PBE gives Li substituting for Mn in a sheet of MnBr2 (14.3% Li) a calculated maximum bandgap in the neighbourhood of the Fermi energy of 1.487 eV and a calculated energy gap between occupied and unoccupied states of 0.000 eV.
PBEsol predicts that rutile germanium dioxide has a calculated maximum bandgap in the neighbourhood of the Fermi energy of 1.756 eV and a calculated energy gap between occupied and unoccupied states of 1.756 eV. In experiments on GeO2 (P42/mnm), the band gap is 4.68 eV (rutile).
HSE06 gives a magnesium substitutional on sodium (MgNa) (6-fold site) in sodium ferrate (Cmcm) (x_Mg = 8.33%) a calculated maximum bandgap in the neighbourhood of the Fermi energy of 1.799 eV, a calculated energy gap between occupied and unoccupied states of 0.053 eV, a net μ_spin per cell of 11 Bohr magnetons and a maximum spin magnetic moment on a single atom of 1.489 Bohr magnetons.
MS2 predicts that BaZnOS (Cmcm) has a calculated maximum bandgap in the neighbourhood of the Fermi energy of 2.557 eV and a calculated energy gap between occupied and unoccupied states of 2.557 eV. Experiment gives it a band gap of 3.9 eV (powder, diffuse reflectance).
RPBE predicts that a neutral lithium interstitial defect (Li_i) in coesite (silica) (C2/c) (supercell size: 24 atoms) has a calculated maximum bandgap in the neighbourhood of the Fermi energy of 5.288 eV and a calculated energy gap between occupied and unoccupied states of 0.000 eV. Experimentally, undoped SiO2 (amorphous, fused silica) has a band gap of 9.0 eV (298 K).
PBE0 gives ordered HgSe0.5Te0.5 (R3m) a calculated maximum bandgap in the neighbourhood of the Fermi energy of 1.016 eV and a calculated energy gap between occupied and unoccupied states of 1.016 eV.
HSE06@PBE gives a neutral sulfur-on-selenium antisite defect (SSe) in a sheet of ordered GaSe0.5S0.5 (supercell size: 36 atoms) a calculated maximum bandgap in the neighbourhood of the Fermi energy of 3.046 eV and a calculated energy gap between occupied and unoccupied states of 3.046 eV.
RPBE gives a neutral yttrium-on-gold antisite defect (YAu) in YAuO2 (P63/mmc) (biaxial ε∥ = -1.5% on (0001), 32 atoms/cell) a calculated maximum bandgap in the neighbourhood of the Fermi energy of 1.678 eV and a calculated energy gap between occupied and unoccupied states of 0.000 eV.
AM05 gives Cd2Zn2S3Se (P3m1) a calculated maximum bandgap in the neighbourhood of the Fermi energy of 0.641 eV and a calculated energy gap between occupied and unoccupied states of 0.641 eV.
PBEsol+D3(BJ) predicts that a sulfur substitutional on nitrogen (SN) (site 5 of 6) in Ga2AlN3 (Cm) (x_S = 16.7%) has a calculated maximum bandgap in the neighbourhood of the Fermi energy of 1.506 eV and a calculated energy gap between occupied and unoccupied states of 0.000 eV. As measured, Ga2AlN3 (alloy, P63mc) has a band gap of 4.09 eV (film, photoluminescence peak).
LDA gives a strontium substitutional on barium (SrBa) in Ba2H3NO6 (P-62m) (on 1 of 4 sublattice sites) a calculated maximum bandgap in the neighbourhood of the Fermi energy of 2.550 eV and a calculated energy gap between occupied and unoccupied states of 2.550 eV.
HSE06@PBE gives a neutral Se-on-S antisite (site 1 of 5) in Sn4S5Se3 (P1) (24-atom cell) a calculated maximum bandgap in the neighbourhood of the Fermi energy of 1.209 eV and a calculated energy gap between occupied and unoccupied states of 1.209 eV. Experiment gives undoped SnS1.25Se0.75 (alloy, P-3m1) an optical gap of 1.71 eV (300 K, piezoreflectance).
HSE06@PBE predicts that a neutral nitrogen-on-aluminum antisite defect (NAl) in wurtzite aluminum nitride (supercell size: 36 atoms) (remark: doubtful) has a calculated maximum bandgap in the neighbourhood of the Fermi energy of 2.069 eV. As measured, undoped AlN (wurtzite, P63mc) has a band gap of 6.2 eV (298 K).
HSE06 predicts that 3C-silicon carbide has a calculated maximum bandgap in the neighbourhood of the Fermi energy of 2.227 eV and a calculated energy gap between occupied and unoccupied states of 2.227 eV. In the lab, it shows a band gap of 2.2 eV (3C, 298 K).
revTPSS gives a carbon substitutional on nitrogen (CN) (site 2 of 2) in β-silicon nitride (x_C = 12.5%) a calculated maximum bandgap in the neighbourhood of the Fermi energy of 2.704 eV and a calculated energy gap between occupied and unoccupied states of 0.300 eV. As measured, undoped Si3N4 (amorphous) has a band gap of 5.0 eV (298 K).
PW91 predicts that the neutral antimony vacancy (VSb) in Li2TaSbO6 (R3) (supercell size: 40 atoms) has a calculated maximum bandgap in the neighbourhood of the Fermi energy of 1.746 eV and a calculated energy gap between occupied and unoccupied states of 0.000 eV.
revPBE gives SrZrNb2O8 (C2) a calculated maximum bandgap in the neighbourhood of the Fermi energy of 2.940 eV and a calculated energy gap between occupied and unoccupied states of 2.940 eV.
PBE gives the neutral indium vacancy (VIn) in ordered Al0.75In0.25N (P-43m) (supercell size: 32 atoms) a calculated maximum bandgap in the neighbourhood of the Fermi energy of 1.527 eV and a calculated energy gap between occupied and unoccupied states of 0.676 eV.
r²SCANh predicts that a potassium substitutional on cesium (KCs) in cesium manganese iodide (P63/mmc) (on 1 of 6 sublattice sites) has a calculated maximum bandgap in the neighbourhood of the Fermi energy of 3.812 eV, a calculated energy gap between occupied and unoccupied states of 3.812 eV, a net μ_spin per cell of 0.000 Bohr magnetons and a maximum spin magnetic moment on a single atom of 4.507 Bohr magnetons.
HSE06@PBE predicts that GaInO3 (R32) has a calculated maximum bandgap in the neighbourhood of the Fermi energy of 3.231 eV and a calculated energy gap between occupied and unoccupied states of 3.231 eV. Experiment gives GaInO3 (β-Ga2O3 type, C2/m) a band gap of 3.3 eV (approximate).
HSE06@PBE gives the neutral germanium vacancy (VGe) in germanium diselenide (I-42d) (supercell size: 24 atoms) a calculated maximum bandgap in the neighbourhood of the Fermi energy of 2.079 eV and a calculated energy gap between occupied and unoccupied states of 2.079 eV. As measured, undoped GeSe2 (amorphous) has an optical gap of 2.1 eV (298 K).
PBEsol predicts that a nickel substitutional on aluminum (NiAl) in ordered In0.5Al0.5Sb (P-4m2) (biaxial ε∥ = -2.25% on (001), doping level 1/8) has a calculated maximum bandgap in the neighbourhood of the Fermi energy of 0.226 eV and a calculated energy gap between occupied and unoccupied states of 0.000 eV.
RPBE gives a neutral tantalum-on-silicon antisite defect (TaSi) (site 2 of 2) in YSi2TaO8 (I-4m2) (supercell size: 36 atoms) a calculated maximum bandgap in the neighbourhood of the Fermi energy of 3.320 eV and a calculated energy gap between occupied and unoccupied states of 0.069 eV.
PBEsol gives the neutral scandium vacancy (VSc) (site 1 of 2) in YSc2Al2N5 (R3m) (supercell size: 40 atoms) a calculated maximum bandgap in the neighbourhood of the Fermi energy of 0.501 eV and a calculated energy gap between occupied and unoccupied states of 0.000 eV.
PBEsol predicts that a sheet of InGaS2 has a calculated maximum bandgap in the neighbourhood of the Fermi energy of 1.994 eV and a calculated energy gap between occupied and unoccupied states of 1.994 eV.
PBE0@PBE predicts that Ge3SiO8 (Immm) has a calculated maximum bandgap in the neighbourhood of the Fermi energy of 5.073 eV and a calculated energy gap between occupied and unoccupied states of 5.073 eV.
PBEsol0 gives the neutral germanium vacancy (VGe) (site 3 of 3) in SnGe3Si2N8 (Pm) (supercell size: 28 atoms) (remark: doubtful) a calculated maximum bandgap in the neighbourhood of the Fermi energy of 1.660 eV.
PBE gives RbO3Cl (R3m) a calculated maximum bandgap in the neighbourhood of the Fermi energy of 5.353 eV and a calculated energy gap between occupied and unoccupied states of 5.353 eV.
HSE06 predicts that Sr substituting for Rb in cubic perovskite RbMgF3 (Pm-3m) (25% Sr) (remark: doubtful: the moment doesn't fit the electron count, so bands are partly filled on this k-mesh) has a calculated maximum bandgap in the neighbourhood of the Fermi energy of 8.433 eV, a calculated energy gap between occupied and unoccupied states of 0.000 eV, a net μ_spin per cell of 0.750 Bohr magnetons and a maximum spin magnetic moment on a single atom of 0.045 Bohr magnetons.
HSE06 predicts that the neutral gallium vacancy (VGa) (site 3 of 3) in ScGa3Al2N6 (Cm) (supercell size: 36 atoms) has a calculated maximum bandgap in the neighbourhood of the Fermi energy of 1.482 eV, a calculated energy gap between occupied and unoccupied states of 1.246 eV, a net μ_spin per cell of 3 Bohr magnetons and a maximum spin magnetic moment on a single atom of 0.576 Bohr magnetons.
HSE06@PBE gives a neutral Te vacancy (site 3 of 3) in WMoSeTe3 (P3m1) (24-atom cell) a calculated maximum bandgap in the neighbourhood of the Fermi energy of 0.599 eV and a calculated energy gap between occupied and unoccupied states of 0.599 eV.
PBE predicts that a phosphorus substitutional on selenium (PSe) in wurtzite zinc selenide (P63mc) (biaxial ε∥ = +2% on (0001), doping level 1/18) has a calculated maximum bandgap in the neighbourhood of the Fermi energy of 1.062 eV and a calculated energy gap between occupied and unoccupied states of 0.000 eV. When undoped ZnSe (wurtzite, P63mc) is measured, the band gap is 2.8 eV.